First-principles data

CuSn2O3 (space group P4mm)
functional: r²SCAN+D3(BJ)
mean atomic volume: 16 Å3/atom

Y2CN2O2 (space group P63/mmc)
functional: DFT-r2SCAN
formation energy: -2.5 eV atom⁻¹

UAuSb2 (space group P4/nmm), (001) plane strained biaxially by +3%
functional: DFT-HSE06
magnetization M: 0.0 μB per atom
observed: unstrained UAuSb2 (P4/nmm): saturation moment per atom = 0.2 μB (1.9 K, spontaneous magnetization)

Pt2Pd5 (space group C2/m)
functional: DFT-r2SCAN
smallest first-neighbour distance of palladium: 2.751 Å
longest Pd–neighbour distance in the first coordination sphere: 2.800 Å

Bi2S2Se (space group R-3m)
functional: PET-OMAD-S+D3(BJ) (machine-learned potential)
lowest zone-center optical phonon frequency (negative if imaginary): 46.26 cm^-1

ordered GeS1.25Te0.75 (space group P3m1)
functional: rev-vdW-DF2
mean atomic volume: 23 Å3/atom

Ru4Ni5 (space group I4/mmm)
functional: r²SCAN+rVV10
mean atomic volume: 12 Å3/atom

CsRb2RhO4 (space group I-4m2), -2% uniaxial strain along [001]
functional: DFT-HSE06
mean transverse strain ε_trans: 0.340 %

Heusler Co2FeGe (space group Fm-3m)
functional: DFT-r2SCAN
mass per unit volume: 8.821 g/cm3
average nearest-neighbor distance ⟨d_NN⟩: 2.470 Å
unit-cell parameter a: 5.703 Å
avg. NN distance at the Ge site (8 neighbors): 2.470 Å
observed: a = 5.738 Å (298 K)

Mg2Y3Sn (space group P-3m1)
functional: DFT-HSE06
mean atomic volume: 27 Å3/atom

MgScAl6 (space group P4/mmm), +1% biaxial strain in the (001) plane
functional: DFT-PBEsol
DOS within ~0.2 eV of E_F: 0.432 states/eV per atom
mean in-plane normal stress in the tension-positive convention: 1.613 GPa

In2AlTeSe2 (space group Cm)
functional: DFT (LDA)
hole eff. mass (directional harmonic avg.): 0.234 m₀

La2Mn2O5 (space group Pbam), sheared by +1.5% between the [001] and [010] axes
functional: vdW-DF2
maximum spin magnetic moment on a single atom: 3.367 μB

TiBr2Cl (space group Ama2)
functional: DFT-r2SCAN
DOS within ~0.2 eV of E_F: 0.343 states/eV per atom
maximum spin magnetic moment on a single atom: 0.004 μB

Pb8Si7C (space group R3m)
functional: PET-OMat-S (machine-learned potential)
mean atomic volume: 29 Å3/atom

Zr2SiC (space group P6_3/mmc), (0001) plane strained biaxially by +1%
functional: DFT-r2SCAN
out-of-plane strain ε_⊥ for the (0001) orientation: -0.762 %

InSc2AlO5 (space group P3m1)
functional: r²SCAN+rVV10
formation energy: -3.0 eV atom⁻¹

La4PTe3 (space group I4/mmm)
functional: DFT-HSE06
calculated energy band gap: 0.0 eV

Pb6SSeTe4 (space group Cm)
functional: HISS+SOC
calculated minimum direct energy gap: 0.462 eV

Ir7Ga3 (space group C2/m), using the Co7Ga3 cell parameters
functional: DFT-PBEsol
remark: doubtful: a control may not isolate what it is meant to, or may not be quite as described
DOS within ~0.2 eV of E_F: 0.517 states/eV per atom

Ir2Co3PtAl2 (space group Pmmm)
functional: MACE-MPA-0 (machine-learned potential)
formation energy: -0.3 eV atom⁻¹

MnPdTe (space group R3m)
functional: DFT-r2SCAN
DOS within ~0.4 eV of E_F: 0.080 states/eV per atom
maximum spin magnetic moment on a single atom: 4.195 μB

BeCu2GeS4 (space group I-4), (001) plane strained biaxially by -1.5%
functional: evGW@r²SCAN
calculated minimum direct energy gap: 2.570 eV
median of the energy distribution of optical transitions: 6.821 eV

Ir2AlIn (space group P-3m1)
functional: DFT-r2SCAN
DOS within ~0.4 eV of E_F: 0.386 states/eV per atom